First-principles data

At the PBEsol level, monoclinic V₁₀Cr intermetallic (C2/m) (remark: without LO-TO splitting) shows an ω_max(Γ) of 270 cm^-1. At the optB88-vdW level, monoclinic PtTe₂ (platinum ditelluride) (P2₁/c) shows a V/N of 26.7 A^3/atom. In the lab, PtTe2 (P-3m1) shows a volume of 24.43 Å³/atom (diffraction). According to HSE06, fluorite-type tin dioxide has a theoretical direct gap Eg,dir of 3.097 eV. Measurements on SnO2 (P42/mnm) find a band gap of 3.6 eV (n-type). At the r2SCAN+rVV10 level, monoclinic GeMg₃O₈Sn₄ (Pm) (at a pressure of 3 GPa) shows a theoretical bandgap of 0.53 eV. According to PBEsol, TiSn2O6 (P-31c) has a V/N of 11.4 A^3/atom. At the PBEsol+D3 level, trigonal Cd₃Mg₃S₄Se₂ (P3m1) (+3% biaxial (0001) strain at constant perpendicular cell length) shows a mh* (harmonic average over directions) of 0.486 m0. According to PET-OMat-S (machine-learned potential), MgAg2ZrSe4 (I-4) (on the lattice of MgAg2TiSe4) has a c44 of 8.55 GPa, a Poisson's ratio (Hill) of 0.437, a polycrystalline longitudinal sound velocity of 3.646 km s⁻¹, a transverse acoustic velocity vT in polycrystalline form of 1.219 km s⁻¹ and a ΘD (elastic) of 138.2 K. According to r2SCAN, MnCo7 (Fm-3m) (+1% biaxial strain in the (110) plane, other dimensions held) has a mean density of states in a window of roughly ±0.2 eV centred on EF of 0.594 states/eV per atom, a spin polarisation of the electronic states near the Fermi level of -54.82 % and a maximum atom-resolved spin moment of 3.281 μ_B. At the SevenNet-l3i5 (machine-learned potential) level, rhombohedral As₄Ga₆InSb₃ (R3m) shows a formation energy of -0.21 eV/atom. According to HSE06, tetragonal Ru₄IrCoSi₂ (ruthenium iridium cobalt silicide) (P4̄m2) has a magnetic moment per atom of 0.59 μ_B/atom. At the PBEsol level, trigonal Al₂As₃In₂N (P3m1) shows a V/N of 22.1 A^3/atom. At the r2SCAN level, rhombohedral ordered MgGa₀.₅Al₁.₅O₄ (R3m) (+2.4% biaxial (101̄0) strain at constant perpendicular cell length) shows a mh* (harmonic average over directions) of 1.653 m0, a strain energy Es of 15.22 meV per atom and a mean biaxial stress (tension positive) of 10.40 GPa.